## IrO6Ru2, slab cut parallel to the (0001) plane, t_film ≈ 8 Å, surface ∥ parent {111}_cubic, outermost O → S
rMS-RPBEl results
electronic DOS in a window of about ±0.2 eV centered on the Fermi energy: 0.638 states/eV per atom

## monoclinic Al3As4In4P3 (space group Cm)
r²SCAN results
calculated largest gap near EF: 0.949 eV
calculated electronic gap between occupied and empty levels: 0.949 eV

## orthorhombic NbSe8Ta2W (space group Pmm2), P_Se defect (next to 1 Ta and 2 W), 1/16 substitution
HSEsol results
electronic DOS in a window of about ±0.4 eV centered on the Fermi energy: 0.392 states/eV per atom

## tetragonal AgSi2SrZn (space group I-4m2), Al_Zn defect, 1/5 substitution
r²SCAN results
substitution energy: 0.00 eV

## tetragonal MgMoRh2 (space group P4/mmm)
r²SCAN results
lattice constant a: 2.863 angstrom
unit-cell parameter c: 7.162 angstrom

## tetragonal CrMg6O8V (space group P4/mmm), v_O^{0} defect (next to 2 Cr and 4 Mg), 32 atoms/cell
r²SCAN results
average displacement of first-nearest-neighbor atoms away from the defect site: -0.020 angstrom
maximum atomic displacement in the host lattice: 0.120 angstrom

## monoclinic Li2Rb2Te4Zr (space group C2), Li_Zr^{0} defect, 36 atoms/cell
r²SCAN results
total spin magnetic moment of the cell: 1 Bohr magnetons
largest atomic spin magnetic moment: 0.164 Bohr magnetons

## orthorhombic InLaPo2 (space group Amm2), Pb_In defect, 1/6 substitution
OFR2 results
remark: doubtful: it includes the strain energy of another functional's geometry
substitution energy: 0.61 eV

## monoclinic Al3In3N5P (space group Cm), Ge_Al defect (site 2 of 3), 1/9 substitution
HSE results
calculated largest gap near EF: 0.325 eV
calculated electronic gap between occupied and empty levels: 0.000 eV

## fergusonite LuNbO4 (space group C2/c), Dy substituting for Lu, 25% Dy
GGA-PBEsol results
total spin magnetic moment of the cell: 5 Bohr magnetons
largest atomic spin magnetic moment: 4.858 Bohr magnetons

## orthorhombic CuHfInO4 (space group Pmc21), Zr_Hf defect, 1/4 substitution
GGA-PBEsol results
electronic DOS in a window of about ±0.4 eV centered on the Fermi energy: 0.172 states/eV per atom

## tetragonal SbSiV (space group P4/nmm), Nb_V defect, 1/8 substitution
optB86b-vdW results
remark: doubtful: it includes the strain energy of another functional's geometry
substitution energy: -0.27 eV

## orthorhombic AuPt (space group Cmmm), (100) surface, 8.3 Å slab
WC results
remark: doubtful: it includes the strain energy of another functional's geometry
surface energy per unit area: 2.09 J m-2

## tetragonal In2MgSr2 (space group P4/mbm), Zn_In defect, 1/12 substitution
SevenNet-0 (machine-learned potential) results
substitution energy: 0.42 eV

## Y2Cr2C3 (space group C2/m), P substituting for C (3-fold site), 1 in 12
HSE results
electronic DOS in a window of about ±0.4 eV centered on the Fermi energy: 0.385 states/eV per atom

## monoclinic Ag4In8Sr (space group C2/m), V_In^{0} defect (14-fold site), 26 atoms/cell
HSE results
electronic DOS in a window of about ±0.4 eV centered on the Fermi energy: 0.302 states/eV per atom

## CaC2-type C2Y, Ge_C defect, 1/16 substitution
DFT-LDA results
electronic DOS in a window of about ±0.4 eV centered on the Fermi energy: 0.270 states/eV per atom

## CuAl3 (space group R-3m), (11-20) surface, 4.2 Å film
MS-B86bl results
E_vac − EF: 4.28 eV

## HfTa3N6 (space group P21/m), neutral Ta vacancy (site 3 of 3), 40-atom cell, from the pure elements
OFR2 results
remark: doubtful: it includes the strain energy of another functional's geometry
energy of formation: 6.67 eV

## hexagonal F6GeRb2 (space group P63mc), Ba_Rb defect (site 1 of 2), 1/8 substitution
HSE results
remark: doubtful: two programs disagree under PBEsol
total spin magnetic moment of the cell: 1 Bohr magnetons
largest atomic spin magnetic moment: 0.277 Bohr magnetons

## palmierite-type O8Sr3V2, P_O defect (5-fold site), 1/32 substitution
HISS results
calculated largest gap near EF: 2.254 eV
calculated electronic gap between occupied and empty levels: 2.254 eV
total spin magnetic moment of the cell: 1 Bohr magnetons
largest atomic spin magnetic moment: 0.435 Bohr magnetons
experiment: undoped O8Sr3V2 (R-3m): band gap = 3.75 eV (powder, UV-vis diffuse reflectance)

## monoclinic C6NbZr5 (space group C2/m)
r2SCAN+SOC results
remark: doubtful: it includes the strain energy of another functional's geometry
ΔEf: -1.02 eV/atom

## trigonal MgPbSe3Sn (space group P3m1), (11-20) surface, 6.2 Å slab
HSE results
electron affinity: 3.92 eV

## rhombohedral Cs4La4SSe3Te4 (space group R3m)
GGA-PBEsol results
ΔEf: -1.63 eV/atom

## tetragonal Ni2Y3Zn (space group P4/mmm), V_Y^{0} defect (next to 8 Ni and 6 Y), 24 atoms/cell
GGA-PBEsol results
electronic DOS in a window of about ±0.4 eV centered on the Fermi energy: 0.702 states/eV per atom

## monoclinic C6Ti3V2Zr (space group C2/m)
GGA-PBEsol results
volume: 10.0 Å³ per atom

## Mo4S7Te (space group P3m1), Fe substituting for Mo (site 4 of 4), 1 in 12
MACE-MPA-0+D3(BJ) (machine-learned potential) results
substitution energy: 1.60 eV

## monoclinic Ga2MnO4 (space group C2/m), (110) surface, 5.7 Å slab
r²SCAN results
remark: not the ground state
magnetic moment per atom: 0.71 μB/atom

## orthorhombic AsCu4Hf4P3Si2Sn2 (space group Fmm2)
SevenNet-0 (machine-learned potential) results
volume: 16.5 Å³ per atom

## rhombohedral N7V3Zr4 (space group R3m), S_N defect (site 7 of 7), with 14.3% sulfur
r2SCAN+rVV10 results
remark: doubtful: the cells may be in different spin or electronic states, so their differences needn't come from the stated change
electronic DOS in a window of about ±0.4 eV centered on the Fermi energy: 0.541 states/eV per atom
total spin magnetic moment of the cell: 5.465 Bohr magnetons

## cubic EuGePt (space group P213), (001) surface, 9.7 Å slab
GGA-PBEsol results
magnetic moment per atom: 2.31 μB/atom

## cubic Ag2MgZn (space group Fm-3m)
GGA-PBEsol results
ΔEf: -0.17 eV/atom